According to PBE+D3(BJ), Cs2Cu2Br3Cl3 in Fmm2 has a cell volume per atom of 28.4 Å^3/atom. According to MACE-MPA-0+D3(BJ) (machine-learned potential), cubic pyrochlore Nb2Ca2O7 (biaxially strained by -0.5% in the (110) plane) has a cell volume per atom of 13.2 Å^3/atom. Measurements on unstrained Nb2Ca2O7 (Fd-3m) find a volume of 12.56 Å³/atom (diffraction). According to GGA-PBEsol, fluorite-type CuAl2 (biaxially strained by -1% in the (001) plane) has a cell volume per atom of 15.4 Å^3/atom. In the lab, unstrained CuAl2 (I4/mcm) shows a volume of 14.96 Å³/atom (diffraction). At the EAM (force field) level, Al3CuTi2 in Cm, no. 8 shows a cell volume per atom of 16.3 Å^3/atom. At the r2SCAN+D3(BJ) level, ZnSiN2 in P-6m2 shows a cell volume per atom of 9.9 Å^3/atom. At the DFT-LDA level, PbSnSeTe in R3m, no. 160 (under uniaxial strain of -1.2% in the [0001] direction) shows a cell volume per atom of 28.6 Å^3/atom. According to GGA-PBEsol, Zr2GeSiO8 in I-4, no. 82 has a cell volume per atom of 10.1 Å^3/atom. According to rev-vdW-DF2, Mo4Se3Te5 in Pm, no. 6 (biaxially strained by -1% in the (001) plane) has a cell volume per atom of 23.1 Å^3/atom. According to SevenNet-0 (machine-learned potential), elpasolite LaLiCs2Cl6 has a cell volume per atom of 31.9 Å^3/atom. According to Stillinger-Weber (force field), CdHgSeTe in R3m (-1% uniaxial strain along [0001]) has a cell volume per atom of 30.8 Å^3/atom. According to PET-OMat-S (machine-learned potential), Ba4GeBr4 in P-43m, no. 215 has a cell volume per atom of 48.7 Å^3/atom. At the GGA-PBE level, Zn6S4SeTe in P3m1, no. 156 shows a cell volume per atom of 22.0 Å^3/atom. At the GGA-PBEsol level, AlGaIn2P4 in R3m, no. 160 shows a cell volume per atom of 22.8 Å^3/atom. At the DFT-LDA level, Ca3AsBr3 in Pm-3m, no. 221 shows a cell volume per atom of 27.9 Å^3/atom. According to SCAN, O3-CoNaO2 (pressurized to 15 GPa) has a cell volume per atom of 8.6 Å^3/atom. According to PET-OMat-S+D3(BJ) (machine-learned potential), Mo4S5Se3 in P3m1 has a cell volume per atom of 18.3 Å^3/atom. At the GGA-PBE level, NiCo5Fe6 in Cmmm, no. 65 (biaxially strained by +1% in the (100) plane) shows a cell volume per atom of 11.6 Å^3/atom. According to PET-MAD-S 1.6 (machine-learned potential), MoW3O12 in Amm2, no. 38 has a cell volume per atom of 14.0 Å^3/atom. According to GGA-PBEsol, Ti2ZrBa3O9 in Pmm2, no. 25 (pressurized to 2.5 GPa) has a cell volume per atom of 13.2 Å^3/atom. At the SevenNet-0 (machine-learned potential) level, ZrTiCrN3 in Imm2, no. 44 (biaxially strained by -2% in the (001) plane) shows a cell volume per atom of 10.3 Å^3/atom. According to GGA-PBEsol, TiWO5 in I4mm has a cell volume per atom of 17.4 Å^3/atom. At the rigid-ion Morse (force field) level, Mg2ZnO3 in P3m1 (-1.6% biaxial strain in the (0001) plane) shows a cell volume per atom of 11.8 Å^3/atom. At the rSCAN level, VTa2N3 in P-6m2 shows a cell volume per atom of 10.1 Å^3/atom. According to GGA-PBE, WK2Cl6 in Fm-3m, no. 225 (pressurized to 1 GPa) has a cell volume per atom of 26.1 Å^3/atom. At the GGA-PBE level, Cd2SSe in P4/mmm shows a cell volume per atom of 22.0 Å^3/atom. According to r²SCAN, In2AuBi in F-43m has a cell volume per atom of 25.4 Å^3/atom. According to r²SCAN, TaAlO4 in Cmc2_1, no. 36 (biaxially strained by +1.5% in the (001) plane) has a cell volume per atom of 12.0 Å^3/atom. Experiment gives unstrained TaAlO4 (C2/m) a volume of 11.73 Å³/atom (diffraction). According to GGA-PBEsol, SnSi7 in P3m1, no. 156 has a cell volume per atom of 21.6 Å^3/atom. At the GGA-PBEsol level, InZnNiSb in P3m1, no. 156 shows a cell volume per atom of 19.2 Å^3/atom. At the PBEsol+D3(BJ) level, CsNO in Amm2 shows a cell volume per atom of 19.2 Å^3/atom. According to GGA-PBE, Pt2GeSi in Pmc21 (-1% biaxial strain in the (001) plane) has a cell volume per atom of 16.1 Å^3/atom. According to GGA-PBE, TaSi5C6 in P3m1, no. 156 has a cell volume per atom of 11.2 Å^3/atom.